Computed values

According to PBEsol, Hf3ZrAl2 [P-3m1] (on the lattice of Hf3NbAl2) has a c-axis resistivity scaling figure of merit (ρ0λ) of 8.725 10⁻¹⁶ Ω m².
According to r2SCAN, rhombohedral AgInSe2 [R-3m, no. 166] (remark: without LO-TO splitting) has a highest-frequency Γ mode without LO–TO splitting of 175 cm-1. Experimentally, AgInSe2 (I-42d) has a highest zone-centre phonon of 219 cm⁻¹ (single crystal, polarised far-infrared reflectivity at room temperature).
According to optPBE-vdW, orthorhombic Ti5In3 [Cmmm, no. 65] has a heat of formation of -0.09 eV/atom.
At the PET-OMAD-S (machine-learned potential) level, rhombohedral Mg2CdZnO4 [R3m, no. 160] shows a VRH shear modulus G of 80.74 GPa, an aggregate Young's modulus Y (VRH) of 206.2 GPa, a C11 of 261.9 GPa, a C12 of 96.22 GPa, a C13 of 92.85 GPa and a C33 of 301.4 GPa.
At the rev-vdW-DF2 level, trigonal Re2S2SeTe [P3m1, no. 156] shows a calculated band gap of 0.00 eV.
According to MS-B86bl, orthorhombic Si4C3Ge [Pmm2, no. 25] (+2% biaxial strain in the (001) plane, other dimensions held) has a calculated band gap of 0.00 eV.
At the HISS level, tetragonal Au4Al3 [I4/mmm, no. 139] (+1.8% shear strain between [110] and [001]) shows a near-Fermi-level density of states (DOS, window half-width ≈ 0.2 eV) of 0.092 states/eV per atom, a strain energy of 0.973 meV/atom and a shear stress τ of 1.065 GPa.
According to Stillinger-Weber (force field), zinc-blende GaN [F-43m] (+1.2% shear strain between [110] and [001]) has a strain energy of 0.634 meV/atom and a shear stress τ of 1.473 GPa.
According to PBEsol, hexagonal W6Ge2P [P-62m, no. 189] has a calculated band gap of 0.00 eV.
At the PBEsol level, hexagonal Ti4GaGe [P-6m2, no. 187] shows a bulk modulus B0 of 138 GPa.
According to PBEsol, rhombohedral SrMgCu2 [R-3m, no. 166] has a heat of formation of -0.04 eV/atom.
According to PBEsol, Ti2RhAl3 [P3m1] has a wavenumber of the lowest-lying optical phonon at the Brillouin zone centre (negative if imaginary) of 52.48 cm-1, a phonon-limited basal-plane resistivity at 300 K of 31.74 uOhm cm, a c-axis electron-phonon resistivity at 300 K of 241.4 uOhm cm, a λep of 0.393 and an electronic MFP λe (T = 300 K) of 5.029 nm.
At the HSE06 level, tetragonal Ti3Cu2 [I4/mmm, no. 139] (at 4 GPa) shows a wavenumber of the lowest-lying optical phonon at the Brillouin zone centre (negative if imaginary) of 161.0 cm-1.
According to PBEsol, tetragonal CuHg2BS4 [I-4, no. 82] (+0.75% uniaxial strain along [100]) has a calculated band gap of 0.23 eV.
According to HSE06, L12 Pd3Sn has a wavenumber of the lowest-lying optical phonon at the Brillouin zone centre (negative if imaginary) of 102.2 cm-1.
At the BEEF-vdW level, orthorhombic OsIr3 [Cmmm, no. 65] shows a volume per atom of 14.5 A^3/atom.